Simulation summary

When RaPtSi3(112) in I4mm, No. 107 is calculated with r2SCAN, the specific surface energy is 0.7 J m-2.
When BiScTe3 in R3m, No. 160 is calculated with HSE06, the ΔHf is -0.8 eV/atom.
When Sc3ZrGe3 in R3c, No. 161 is calculated with r2SCAN, the shear modulus is 55 GPa and the elastic modulus (E) is 137 GPa.
When SrNi3 in P63/mmc, No. 194 is calculated with r2SCAN, the average volume per atom is 18 Å³/atom.
When bismuthyl nitrate in Aem2, No. 39 is calculated with HSE06, the calculated band gap is 4.3 eV.
We ran r2SCAN on La3PdCu3 in Imm2, No. 44 and found that its B0 is 54 GPa.
In the lab, K6MnTe4 (P63mc) shows a volume of 39.30 Å³/atom (diffraction). We ran r2SCAN+rVV10 on K6MnTe4 in P63mc, No. 186 and found that its average volume per atom is 39 Å³/atom.
Measurements on SrCu2GeS4 (trigonal) find a band gap of 2.8 eV. When SrCu2GeS4 in P3221 is calculated with an optimally tuned hybrid with spin-orbit coupling, the calculated band gap is 2.8 eV.
We ran r2SCAN on the (10-11) surface of Mg7Zn4GeO12 in P3m1 and found that its specific surface energy is 0.7 J m-2.
When the (100) surface of Fe9Co7 in Pm-3m is calculated with RPBE, the specific surface energy is 2.4 J m-2.
When Ba2Ni3 in P-3m1, No. 164 is calculated with rev-vdW-DF2, the net spin moment is 0.0 μ_B/atom.
We ran r2SCAN on Ag2BeSiS4(010) in Pc, No. 7 and found that its r²SCAN adsorption energy E_ads of molecularly adsorbed CH4 is -0.11 eV.
When ThSbSe(001) in P4/nmm, No. 129 is calculated with r2SCAN, the work function Φ is 3.4 eV.
We ran r2SCAN+U+rVV10 on vanadium monoxide(010) in Pmmn, No. 59 and found that its specific surface energy is 1.6 J m-2.
When Fe2Ga3 in P-3m1 is calculated with r2SCAN, the ΔHf is -0.1 eV/atom.
Experiment gives ZnInGaO4 (R-3m) a band gap of 3.27 eV (powder, optical gap). We ran HSE06 on indium gallium zinc oxide in C2/m, No. 12 and found that its calculated smallest direct band-gap energy Eg,dir is 3.14 eV and its calculated band gap with SOC is 3.05 eV.